Calculated properties

* HfLi2I6 (#148): evGW0@r2SCAN calculated band gap 4.10 eV
* hexagonal Mn3Ge: PBEsol+SOC density of states within about 0.2 eV of the Fermi level 1.046 states/eV per atom, largest spin moment on one atom 2.951 μB, largest orbital moment on one atom, in size 0.007 μB; vs measured: ordered moment = 2.2 μB (hexagonal, breathing kagome, for Mn, 10 K, polarized neutron diffraction)
* TiCdLiNaO4 (#82): r2SCAN lattice constant a 5.009 Å, lattice constant c 8.494 Å, density 3.962 g/cm³, mean distance to the nearest neighbour 1.951 Å, shortest distance from Li to its first shell of neighbours 2.002 Å, longest distance from Li to its first shell of neighbours 2.002 Å
* InAu2Ni (#123): PBEsol energy of formation -0.09 eV/atom
* ScFBrI (#160): vdW-DF-C09 (remark: doubtful) hole mass (harmonic mean over directions) 0.562 m_e
* PbSnTl2S3 (#8): PBEsol energy of formation -0.43 eV/atom
* K3Na6AsP2 (Immm): r2SCAN mean electron mass 0.16 m_e
* WMoS3Se (P3m1): r2SCAN+D3(BJ) calculated smallest direct gap 1.137 eV